First-principles data

rVV10 predicts that GePb3C3Sn (P3m1) has a calculated bandgap of 0.00 eV.

PBEsol predicts that Si5GeP8 (Pm) has an atomic volume of 19.9 Å^3/atom.

LDA gives CdCl2-type NiCl2 a net magnetic moment μ of 0.67 μ_B/atom.

HSE06 gives zinc-blende AlP (F-43m) a calculated direct band gap of 4.168 eV. As measured, it has a smallest direct gap of 3.62 eV (experimental value from Madelung's handbook).

PBE gives Sc2YN3 (C2/m) a ρ of 4.832 g/cc, an average distance from each atom to its closest neighbor of 2.278 Å, a cell parameter a of 17.10 Å, a lattice constant b of 3.294 Å, a unit-cell parameter c of 5.719 Å and a lattice parameter β (conventional cell) of 109.5 deg.

MACE-MPA-0+D3(BJ) (machine-learned potential) predicts that Al2InGaO6 (R3) has a formation energy from the elements of -2.55 eV/atom.

PBE predicts that Li2FeCo3O8 (R3m) (remark: doubtful) has a net magnetic moment μ of 0.21 μ_B/atom.

PET-OMat-S (machine-learned potential) gives BaZn2Sn2 (P4/nmm) (-1% biaxial strain in the (001) plane) an elastic strain energy of 0.808 meV per atom and an average of the two in-plane principal stresses (tension taken as positive) of -0.491 GPa.

MEAM (force field) predicts that MnFe2 (Fmmm) (+3% shear strain between [001] and [100]) has an elastic strain energy of 3.001 meV per atom and a τ of 2.695 GPa.

rev-vdW-DF2 predicts that Zr2TiS6 (C2/m) has a mean bond length between the Zr site and its 6 nearest neighbours of 2.553 Å.

r2SCAN+D3(BJ) predicts that Y3Sc4InN8 (Pmmm) has a calculated direct band gap of 0.636 eV.

r²SCAN predicts that Ta2Nb2CN3 (Cm) has a formation energy from the elements of -1.04 eV/atom.

PBEsol predicts that Mg2CrSeO8 (Amm2) (remark: doubtful) has a hole effective mass (harmonic mean over directions) of 2.064 m_e.

Stillinger-Weber (force field) predicts that Cd3SSeTe (P3m1) has an atomic volume of 28.6 Å^3/atom.

HSE06 gives Ba2HfPbO6 (P4/mmm) a calculated direct band gap of 2.235 eV.

r²SCAN gives In2GaYN4 (Pm) (+1% uniaxial strain along [001]) a CBM effective mass of 0.14 m_e.

PBEsol gives WMo7N8 (P-6m2) (-3% uniaxial strain along [1-100]) an elastic strain energy of 16.46 meV per atom and an axial stress under uniaxial loading (tensile positive) of -17.70 GPa.

PBEsol gives InLiO (P4/mmm) (-2.25% biaxial strain in the (001) plane) an atomic volume of 12.7 Å^3/atom.

r²SCAN predicts that LaYSc2O6 (P4/mmm) has a CBM effective mass of 0.61 m_e.

PBE predicts that TiVO4 (I-4m2) (started as I-4m2) has an atomic volume of 11.3 Å^3/atom.

PBE gives HgSe2 (Pa-3) (on the lattice of HgS2) (remark: without LO-TO splitting) an ω_max(Γ) of 266 1/cm.

Stillinger-Weber (force field) predicts that a sheet of ordered MoS0.5Se1.5 (-3% uniaxial strain along a shortest lattice vector) has an elastic strain energy of 8.956 meV per atom and a uniaxial stress as force per unit width (positive for tension) of -3.139 N/m.

HSE06@PBE gives Li2TaNbO6 (R3) (+2.4% biaxial strain in the (0001) plane) a calculated direct band gap of 5.400 eV.

PBEsol gives Li4Fe3NiO8 (R-3m) (-1.2% biaxial strain in the (0001) plane) an atomic volume of 7.9 Å^3/atom.